DFT results

According to revTPSS, antiperovskite Sr₃PbO has a volume per atom of 27.7 Å³ per atom. Experimentally, it has a volume of 27.32 Å³/atom (diffraction).